First-principles data

CoAgAl (space group P3m1) / PBE / atomic volume: 14.5 A^3/atom
layered perovskite strontium pyroniobate (space group Cmc21), ε_biax = -0.5% in the (100) plane / PW91 / calculated band gap: 2.65 eV; vs experiment: unstrained Sr2Nb2O7 (layered perovskite, Cmc21): band gap 3.9 eV
wurtzite AlP (space group P63mc) / WC / m_h* (harmonic average over directions): 0.456 mₑ
tantalum disulfide, two-dimensional (2D) nanosheet / PBE / DOS within ~0.2 eV of E_F: 0.736 states/eV per atom / average in-plane Young's modulus Y_2D: 106.2 N/m
CoCd5O6 (space group P3m1) / LDA / net magnetic moment μ: 0.26 μ_B/atom
TaTiC2 (space group P4/mmm), under uniaxial strain of +2.4% in the [100] direction, other dimensions fixed / SCAN / DOS within ~0.2 eV of E_F: 0.285 states/eV per atom / avg. Fermi velocity v_F: 7.320 10⁵ m/s
Cd3SnTe4 (space group Pm-3m) / HSEsol / calculated band gap: 0.00 eV
Sc7AlN8 (space group C2/m) / SevenNet-0 (machine-learned potential) / minimum optical phonon frequency ω_min at the Γ point (imaginary modes negative): 131.2 cm-1
Ca2WN2 (space group C2/m), +3% biaxial strain in the (100) plane / r²SCAN / DOS within ~0.2 eV of E_F: 0.383 states/eV per atom
GeBi3SbTe7 (space group P3m1), [11-20] axis strained uniaxially by -1.2% / LDA (remark: doubtful: the gap is so narrow that the bands may be inverted) / m_h* (harmonic average over directions): 0.058 mₑ
AgInBi (space group Imm2), [010] axis strained uniaxially by -1% / r²SCAN / calculated band gap: 0.00 eV
WMoTe4 (space group P-3m1), under uniaxial strain of +2% in the [0001] direction, other dimensions fixed / rev-vdW-DF2 / mean nearest-neighbor separation: 2.736 Å / minimum first-shell distance around Te: 2.733 Å / maximum first-shell bond length around tellurium: 2.739 Å
PtAg3 (space group P2/m) / revPBE (remark: doubtful: it includes the strain energy of another functional's geometry) / formation enthalpy: 0.04 eV atom⁻¹
Si2CGe (space group I-42d), ε_biax = -1% in the (001) plane / PBEsol / atomic volume: 14.6 A^3/atom
Sr3Mn4Al4 (space group I-43m) / PBE / maximum site-projected spin moment: 2.710 μ_B
Ba2SrTi3O9 (space group Pm), ε_biax = -2.4% in the (001) plane / r²SCAN+rVV10 / m_h* (harmonic average over directions): 1.464 mₑ
CrMoN2 (space group P4/mmm) / PBE (remark: doubtful) / net magnetic moment μ: 0.44 μ_B/atom
ZrSSe (space group P3m1) / PBE+D3(BJ) / calculated minimum direct band gap: 1.208 eV
SnSSe (space group P2/m), under uniaxial strain of +3% in the [001] direction, other dimensions fixed / LDA / calculated minimum direct band gap: 0.692 eV
CsLaNF (space group R3m), [11-20] axis strained uniaxially by -1.5% / PBE+D3(BJ) / calculated minimum direct band gap: 1.721 eV
NbSiC2 (space group P3m1) / PBE / atomic volume: 12.4 A^3/atom
tetragonal zirconium oxysulfide (space group P4/nmm) / SevenNet-l3i5 (machine-learned potential) / atomic volume: 14.1 A^3/atom; vs experiment: ZrOS (P213): volume 15.40 Å³/atom (diffraction)
Ca6SiGeO2 (space group Imm2) / PBE / unit-cell edge length a: 6.687 Å / b lattice parameter: 9.460 Å / cell parameter along the c axis: 6.717 Å / crystallographic density D_x: 2.917 g cm⁻³ / mean nearest-neighbor separation: 2.519 Å
GST124 (space group R-3m), [1-100] axis strained uniaxially by -2.25% / LDA / calculated band gap: 0.00 eV